Calculated properties

Q: What does PBEsol give for Ba2CaWO6 (space group Fm-3m) (remark: without LO-TO splitting)?
A: The highest zone-center phonon is 836 cm-1.
When it is measured, the highest zone-centre phonon is 838 cm⁻¹ (powder, Raman).

Q: What does PET-MAD-S 1.6 (machine-learned potential) give for Cu₄CdSn (space group C2/m, monoclinic) (remark: without LO-TO splitting)?
A: The highest zone-center phonon is 197 cm-1.

Task: estimate the SevenNet-0 (machine-learned potential) result for Y₃Ni₂MnAl₃ (space group P6̄2m, hexagonal) (remark: without LO-TO splitting).
Answer: highest zone-center phonon 275 cm-1

Task: estimate the PET-MAD-S 1.6 (machine-learned potential) result for CaLi₄P₂ (space group R3̄m, rhombohedral) (remark: without LO-TO splitting).
Answer: highest zone-center phonon 466 cm-1

Task: estimate the MACE-MPA-0+D3(BJ) (machine-learned potential) result for NaSbO₃ (space group Cmcm, orthorhombic) (remark: without LO-TO splitting).
Answer: highest zone-center phonon 802 cm-1

Q: What does PBEsol give for LiMnAu₂ (space group Fm3̄m, cubic) (remark: without LO-TO splitting)?
A: The highest zone-center phonon is 376 cm-1.

Task: estimate the PET-MAD-S 1.6 (machine-learned potential) result for BaPbBi₂ (space group Cmcm, orthorhombic) (remark: without LO-TO splitting).
Answer: highest zone-center phonon 95 cm-1

Task: estimate the PET-OMat-S (machine-learned potential) result for Nb4RuCo4Ni (space group P4/mmm) (remark: without LO-TO splitting).
Answer: highest zone-center phonon 215 cm-1

Task: estimate the PBEsol result for AuAlSe₂ (space group I4̄2d, tetragonal) (remark: without LO-TO splitting).
Answer: highest zone-center phonon 344 cm-1

Q: What does PET-MAD-S 1.6 (machine-learned potential) give for Sc3GaAl3P7 (space group R3m) (remark: without LO-TO splitting)?
A: The highest zone-center phonon is 455 cm-1.

Q: What does SevenNet-0+D3(BJ) (machine-learned potential) give for YGaO₃ (space group Imma, orthorhombic) (remark: without LO-TO splitting)?
A: The highest zone-center phonon is 681 cm-1.

Task: estimate the MACE-MPA-0 (machine-learned potential) result for SrGe₂Sb₂ (space group R3̄m, rhombohedral) (remark: without LO-TO splitting).
Answer: highest zone-center phonon 157 cm-1

Q: What does PET-OMat-S (machine-learned potential) give for Fe₅Pt₆Ni (space group Cmmm, orthorhombic) (remark: without LO-TO splitting)?
A: The highest zone-center phonon is 250 cm-1.

Q: What does SevenNet-l3i5 (machine-learned potential) give for Ti₂V₃N₅ (space group P6̄m2, hexagonal) (remark: without LO-TO splitting)?
A: The highest zone-center phonon is 794 cm-1.

Task: estimate the PBEsol result for TiV₅Cr₂ (space group I4/mmm, tetragonal) (remark: without LO-TO splitting).
Answer: highest zone-center phonon 303 cm-1

Q: What does PET-OMat-S (machine-learned potential) give for NbPt₆Ga (space group P4/mmm, tetragonal) (remark: without LO-TO splitting)?
A: The highest zone-center phonon is 201 cm-1.

Q: What does PET-OMAD-S (machine-learned potential) give for Cd₃Hg₄STe₆ (space group R3m, rhombohedral) (remark: without LO-TO splitting)?
A: The highest zone-center phonon is 241 cm-1.

Q: What does optB88-vdW give for AuZn₂ (space group Immm, orthorhombic) (remark: doubtful: it relaxed to a cell whose proportions differ from the given one's by over 8%; without LO-TO splitting)?
A: The highest zone-center phonon is 211 cm-1.

Q: What does SevenNet-l3i5 (machine-learned potential) give for Mg2YSbO6 (space group R3) (remark: without LO-TO splitting)?
A: The highest zone-center phonon is 656 cm-1.

Task: estimate the MACE-MPA-0 (machine-learned potential) result for MgZn₂Se₃ (space group P3̄m1, trigonal) (remark: without LO-TO splitting).
Answer: highest zone-center phonon 316 cm-1

Task: estimate the PET-MAD-S 1.6 (machine-learned potential) result for Y₆Sb₅S (space group C2/m, monoclinic) (remark: without LO-TO splitting).
Answer: highest zone-center phonon 192 cm-1

Q: What does PET-OMAD-S (machine-learned potential) give for Nb₃TiB₂Sn₂ (space group P3m1, trigonal) (remark: without LO-TO splitting)?
A: The highest zone-center phonon is 645 cm-1.

Task: estimate the Stillinger-Weber (force field) result for CdHg₃Zn₄S₈ (space group P3m1, trigonal) (remark: without LO-TO splitting).
Answer: highest zone-center phonon 451 cm-1

Task: estimate the PBEsol result for CrMn₂Pt (space group Fm3̄m, cubic) (remark: doubtful; without LO-TO splitting).
Answer: highest zone-center phonon 238 cm-1

Task: estimate the LDA result for HfMnPd6 (space group P4/mmm) (remark: without LO-TO splitting).
Answer: highest zone-center phonon 223 cm-1

Q: What does PBEsol give for LaCuOSe (space group P4/nmm) (remark: without LO-TO splitting)?
A: The highest zone-center phonon is 438 cm-1.

Task: estimate the SevenNet-0 (machine-learned potential) result for Nb₂CoCuAl₄ (space group R3̄m, rhombohedral) (remark: without LO-TO splitting).
Answer: highest zone-center phonon 374 cm-1

Task: estimate the SevenNet-l3i5 (machine-learned potential) result for KAgBa₂Sb₂ (space group P6̄m2, hexagonal) (remark: without LO-TO splitting).
Answer: highest zone-center phonon 112 cm-1

Task: estimate the SevenNet-0 (machine-learned potential) result for InGa3N2As2 (space group R3m) (remark: without LO-TO splitting).
Answer: highest zone-center phonon 499 cm-1

Q: What does MACE-MPA-0 (machine-learned potential) give for Lu3O (space group R-3c) (remark: without LO-TO splitting)?
A: The highest zone-center phonon is 260 cm-1.

Q: What does PET-OMat-S (machine-learned potential) give for TiWAl₁₀ (space group P312, trigonal) (remark: without LO-TO splitting)?
A: The highest zone-center phonon is 373 cm-1.

Q: What does rVV10 give for C6H6Se4 (space group P21) (remark: without LO-TO splitting)?
A: The highest zone-center phonon is 3123 cm-1.